{"compound": "NaCl-type cadmium(II) selenide", "system": "(110) facet, thickness t = 6.0 Å", "method": "DFT (r2SCAN)", "DOS near EF (about ±0.2 eV) [states/eV per atom]": 0.268}
{"compound": "defect stannite zinc indium selenide", "system": "(101) facet, thickness t = 10.2 Å", "method": "DFT (PBEsol)", "E_surf [J m-2]": 0.5}
{"compound": "LiSiNO", "space_group": "Pca21", "system": "neutral Li-on-Si antisite, 32-atom cell", "method": "PW91", "remark": "doubtful", "M_tot per cell [μB]": 0.019, "highest spin magnetic moment among all atomic sites [μB]": 0.057}
{"compound": "α-elemental gallium", "system": "(010) facet, thickness t = 3.9 Å", "method": "r2SCAN+D3(BJ)", "remark": "doubtful", "DOS near EF (about ±0.2 eV) [states/eV per atom]": 0.340}
{"compound": "zinc-blende gallium mononitride", "method": "hybrid DFT (HSE06)", "computed lowest direct bandgap [eV]": 2.790, "observed": "band gap 3.3 eV (cubic)"}
{"compound": "PbSiGe2", "space_group": "Pmn2_1, #31", "method": "r2SCAN+SOC", "computed band gap [eV]": 0.0}
{"compound": "ordered Sc3Ta0.5Nb0.5O7", "space_group": "C2, #5", "method": "DFT (r2SCAN)", "E_form [eV/atom]": -3.6}
{"compound": "gallium aluminum phosphide (GaAl2P3)", "space_group": "Imm2, #44", "system": "(010) facet, thickness t = 11.7 Å", "method": "PBE0@PBE", "electron affinity [eV]": 3.7}
{"compound": "M'-yttrium orthotantalate", "space_group": "P2/c, #13", "method": "DFT (PBE)", "a [Å]": 5.147, "b-axis length [Å]": 5.534, "c-axis lattice parameter [Å]": 5.333, "ρ [g/cc]": 7.346, "average distance from each atom to its closest neighbor [Å]": 1.990, "conventional unit-cell parameter β [°]": 96.53, "observed": "a = 5.109, c = 5.296 Å (powder, synchrotron X-ray diffraction, on the paper's own axes); YTaO4 (M' monoclinic, P2/c): density 7.55 g/cm³ (lightly doped phosphor)"}
{"compound": "Sc3Cd intermetallic", "space_group": "P6_3/mmc, #194", "system": "(0001) facet, thickness t = 7.8 Å", "method": "DFT (PBEsol)", "DOS near EF (about ±0.2 eV) [states/eV per atom]": 2.047}
{"compound": "ordered NiGe0.5Si0.5", "space_group": "Pmn2_1, #31", "system": "(100) facet, thickness t = 10.1 Å", "method": "DFT (PBE)", "DOS near EF (about ±0.2 eV) [states/eV per atom]": 0.383}
{"compound": "nickel aluminum arsenide (Ni2AlAs)", "space_group": "Pmn2_1, #31", "system": "(010) facet, thickness t = 10.8 Å", "method": "DFT (PBE)", "E_surf [J m-2]": 2.0}